Computed values

## monoclinic ordered Hg0.125Zn0.875Se (Pm)
SevenNet-l3i5 (machine-learned potential) results
mean atomic volume: 24.6 Å^3/atom

## trigonal Cd2 Hg1 S2 Te1 (P3m1)
Stillinger-Weber (force field) results
mean atomic volume: 27.7 Å^3/atom

## orthorhombic B2 Sc1 (Cmmm)
PET-OMat-S (machine-learned potential) results
mean atomic volume: 10.1 Å^3/atom
experimental value: B2 Sc1 (P6/mmm): volume = 10.08 Å³/atom (diffraction)

## rhombohedral Al4 As5 B1 (R3m)
GFN1-xTB (tight binding) results
mean atomic volume: 20.4 Å^3/atom

## orthorhombic Nb1 Sn2 (Fddd)
DFT (PBE) results
mean atomic volume: 22.8 Å^3/atom
experimental value: volume = 22.19 Å³/atom (diffraction)

## trigonal La1 O3 Y1 (P3m1)
DFT (LDA) results
mean atomic volume: 14.3 Å^3/atom

## rhombohedral Pb4 S4 Se1 Sn4 Te3 (R3m)
DFT (PBEsol) results
mean atomic volume: 27.6 Å^3/atom

## rhombohedral Al1 As1 In1 Sb1 (R3m)
PET-OMAD-S (machine-learned potential) results
mean atomic volume: 22.7 Å^3/atom

## AsPV2O8 (Amm2)
DFT (PBE) results
mean atomic volume: 11.6 Å^3/atom

## zinc blende GaAs
MACE-MPA-0 (machine-learned potential) results
mean atomic volume: 23.6 Å^3/atom
experimental value: volume = 22.59 Å³/atom (diffraction)

## hexagonal ordered W0.5Mo0.5Se2 (P-6m2)
LDA+SOC results
mean atomic volume: 19.5 Å^3/atom

## rhombohedral Ge1 O12 Si1 Sn2 Zn4 (R3)
rigid-ion Morse (force field) results
mean atomic volume: 10.0 Å^3/atom

## monoclinic ordered AlAs0.5Sb0.5 (Cm)
MACE-MPA-0+D3(BJ) (machine-learned potential) results
mean atomic volume: 25.5 Å^3/atom

## hexagonal C1 Nb1 (P-6m2)
DFT (LDA) results
mean atomic volume: 11.2 Å^3/atom
experimental value: C1 Nb1 (Fm-3m): volume = 11.16 Å³/atom (diffraction)

## Sn3GeO8 (C2/m)
MACE-MPA-0 (machine-learned potential) results
mean atomic volume: 11.8 Å^3/atom

## monoclinic Ag1 Al3 (C2/m)
EAM (force field) results
mean atomic volume: 16.7 Å^3/atom

## tetragonal Al1 Sb1 (I-4m2)
PET-OMAD-S (machine-learned potential) results
mean atomic volume: 22.6 Å^3/atom
experimental value: Al1 Sb1 (F-43m): volume = 28.86 Å³/atom (diffraction)

## monoclinic Al3 Ga1 In4 N8 (Pm)
DFT (LDA) results
mean atomic volume: 12.7 Å^3/atom

## monoclinic ordered Ge0.25Si0.75 (C2/m)
PET-MAD-S 1.6 (machine-learned potential) results
mean atomic volume: 20.8 Å^3/atom

## rhombohedral Mo1 Se1 Te1 (R3m)
DFT (LDA) results
mean atomic volume: 22.1 Å^3/atom

## rhombohedral Ga1 O3 V1 (R-3)
DFT (PBEsol) results
mean atomic volume: 9.8 Å^3/atom

## Ag4SO (P-43m)
DFT (LDA) results
mean atomic volume: 20.4 Å^3/atom

## monoclinic ordered W0.5Mo0.5Si2 (C2/m)
DFT (PBEsol) results
mean atomic volume: 13.4 Å^3/atom

## tetragonal ordered CdTe0.5S0.5 (P-4m2)
DFT (LDA) results
mean atomic volume: 28.3 Å^3/atom